Calculated properties

With GGA-PBEsol, we obtain for MgAgAs-type PtTiGe a V/N of 17.3 Å³ per atom.
Calculations on Ca3SrBaTe5 (Cm, monoclinic) with GGA-PBEsol yield a static dielectric constant ε_0 of 12.8.
With r2SCAN+D3(BJ), we obtain for TiZrSe2Te2 (P3m1, trigonal) (+1% uniaxial strain along [11-20]) an average strain perpendicular to the loading direction of -0.223 %.
With r²SCAN, we obtain for ZrFeRhGa (F-43m) (at 6 GPa) (remark: doubtful: the gap is so narrow that the bands may be crossed or inverted) a calculated E_gap of 0.03 eV.
With GGA-PBEsol, we obtain for Ca4PBiBr2 (P2/m) a formation energy from the elements of -1.46 eV per atom.
Calculations on AlRuTa (P-62m, hexagonal) with LDA yield a density of states N(E) averaged over approximately E_F ± 0.2 eV of 0.537 states/eV per atom.
With PBEsol+DMFT, we obtain for Ti4CuInN2 (P-6m2) a largest persistent d-electron local moment in the paramagnet of 0.114 μB, a largest instantaneous d-electron local moment of 1.561 μB and a m*/m_band of 1.171.
Calculations on NbHf3C4 (Pm-3m, cubic) with PET-OMAD-S (machine-learned potential) yield a bulk modulus B_0 of 248 GPa.
In the lab, YPO4 (I41/amd) shows a volume of 11.94 Å³/atom (diffraction). With r²SCAN, we obtain for xenotime YPO4 (I41/amd, tetragonal) a V/N of 12.0 Å³ per atom.
Calculations on B4PAsSb2 (Amm2) (-0.75% biaxial strain in the (010) plane) with r²SCAN yield a distance from Sb to its farthest first-shell neighbor of 2.248 angstrom and an out-of-plane strain normal to (010) of 0.229 %.
Calculations on GaRh5CoMo (Pmmm, orthorhombic) with r²SCAN yield a V/N of 13.4 Å³ per atom.
With HSE, we obtain for GaCuNiLa (R3m, rhombohedral) a formation energy from the elements of -0.45 eV per atom.
With r2SCAN+D3(BJ), we obtain for V2FeS6 (C2/m, monoclinic) a density of states N(E) averaged over approximately E_F ± 0.2 eV of 0.309 states/eV per atom.
Calculations on Ga2Rh3Mo (P4/mmm, tetragonal) with PET-OMat-S (machine-learned potential) yield a bulk modulus B_0 of 205 GPa.
With PET-OMat-S (machine-learned potential), we obtain for Al3InPSb3 (R3m, rhombohedral) (remark: without LO-TO splitting) a highest phonon wavenumber at q = 0 (without LO–TO splitting) of 346 cm⁻¹.
With DSH, we obtain for Sn2OFBr (Cmme, orthorhombic) (+5.4% shear strain between [010] and [001]) a calculated direct gap E_g,dir of 3.108 eV.
Experimentally, unstrained WS2 (P63/mmc) has a band gap of 1.35 eV (indirect, bulk). Calculations on tungstenite (WS2) (P63/mmc, hexagonal) (+2.4% shear strain between [0001] and [11-20]) with DD-RSH-CAM yield a calculated E_gap of 1.55 eV.
With HSE, we obtain for Al2SrBa2As4 (C2/m, monoclinic) (on the lattice of Ba2CaAl2As4) a calculated E_gap of 0.73 eV.
With MACE-MPA-0 (machine-learned potential), we obtain for VTaGe (P4/nmm, tetragonal) (remark: without LO-TO splitting) a highest phonon wavenumber at q = 0 (without LO–TO splitting) of 286 cm⁻¹.
With r²SCAN, we obtain for Zn5CdMgO7 (R3m, rhombohedral) a calculated E_gap of 0.86 eV.
Calculations on PbSi4C5 (I-4m2, tetragonal) with GGA-PBEsol yield an elastic constant C33 of 318.2 GPa, an elastic constant C44 of 166.8 GPa, a ν_H of 0.205, a v_L (polycrystal) of 8.384 km s⁻¹, a polycrystalline shear wave velocity of 5.105 km s⁻¹ and an elastic-constant Debye temperature T_D of 741.1 K.
With PET-OMat-S (machine-learned potential), we obtain for CrRb2H5 (P4/mmm, tetragonal) (remark: not the ground state) a V/N of 18.4 Å³ per atom.
With GGA-PBEsol, we obtain for MoWPbSrO8 (I-4, tetragonal) a calculated E_gap of 2.98 eV.
Calculations on GaIn2AsSb2 (P3m1, trigonal) with r²SCAN yield a wavenumber of the lowest-lying optical phonon at the Brillouin zone centre (negative if imaginary) of 25.56 cm⁻¹.
With GGA-PBEsol, we obtain for CdGeAsSb (Cc, monoclinic) (remark: without LO-TO splitting) a highest phonon wavenumber at q = 0 (without LO–TO splitting) of 250 cm⁻¹.
Calculations on SnCdPAs (I212121, orthorhombic) with HSE12 yield a calculated E_gap of 0.96 eV.
Calculations on AlGa3As2Sb2 (R3m, rhombohedral) (-1% uniaxial strain along [1-100]) with GAM yield a V/N of 27.9 Å³ per atom.
Calculations on InGaSe3 (P21/m) with LDA yield a wavenumber of the lowest-lying optical phonon at the Brillouin zone centre (negative if imaginary) of 26.08 cm⁻¹.
Calculations on thortveitite-type Co2As2O7 (at 10 GPa) with optB88-vdW+U yield a magnetic moment of 0.55 μB per atom.
With HSE, we obtain for RhZrHf2 (P4/mmm, tetragonal) (-1.6% uniaxial strain along [110]) a density of states N(E) averaged over approximately E_F ± 0.2 eV of 0.691 states/eV per atom, a ⟨v_F⟩ of 4.187 10⁵ m/s, an energy relative to the unstrained structure of 2.578 meV atom⁻¹ and a uniaxial normal stress (compression negative) of -2.484 GPa.
With LDA, we obtain for Mg4STe3 (Amm2, orthorhombic) a formation energy from the elements of -0.97 eV per atom.
Calculations on Zn2GeSeS3 (Cm, monoclinic) with HSE yield an average nearest-neighbor distance at the 4-coordinate Ge site of 2.257 angstrom.